Calculated properties

formula  space group  case  functional  remark  result  observed
cubic BiHfSrKO6  F-43m  -  PBE0  -  computed smallest direct gap 3.860 eV  -
orthorhombic Ni2PtFe  Pmm2  -  GGA-PBEsol  -  longest distance from Fe to its first shell of neighbours 2.646 Å  -
orthorhombic MnSe  Pmc2_1  uniaxial strain ∥ [100]: -1%  DFT-LDA  -  largest spin moment on one atom 3.728 μB; energy relative to the unstrained cell 0.287 meV/atom; uniaxial stress, positive in tension -0.396 GPa  -
rhombohedral Al2ScLuO6  R32  -  SevenNet-0 (machine-learned potential)  -  lowest optical phonon at the zone centre (negative if imaginary) -197.8 cm⁻¹  -
BiLiCl4  -  ultrathin sheet  HSE06@PBE  -  computed band gap 3.84 eV  -
rhombohedral TaLi2PO6  R-3  -  SevenNet-0 (machine-learned potential)  -  shear modulus (Hill average) 114.0 GPa; Young's modulus (Hill average) 286.4 GPa; elastic constant C11 334.1 GPa; elastic constant C12 83.47 GPa; elastic constant C13 150.8 GPa; elastic constant C33 334.8 GPa  -
rhombohedral Ni4RuSi10  R-3m  -  SevenNet-0 (machine-learned potential)  -  lowest optical phonon at the zone centre (negative if imaginary) 33.64 cm⁻¹  -
rhombohedral ZnPbS2  R3m  -  GGA-PBEsol  -  volume 25.4 Å³ per atom  -
K5Sr2P3  Fmmm  -  MACE-MPA-0 (machine-learned potential)  -  lowest optical phonon at the zone centre (negative if imaginary) 47.13 cm⁻¹  -
CdZnSi2O6  R3  +1.5% biaxial strain in the (0001) plane  GLLB-SC  -  mean electron effective mass 0.36 electron masses  -
HfSeTe  -  ultrathin sheet, both in-plane lattice constants changed by +0.75%  r²SCAN  -  electron affinity 4.68 eV  -
tetragonal TiMgO3  P4mm  -  GGA-PBE  without LO-TO splitting  highest zone-center phonon frequency 825 cm⁻¹  TiMgO3 (R-3): highest zone-centre phonon = 714 cm⁻¹ (powder, 293 K, Raman spectroscopy)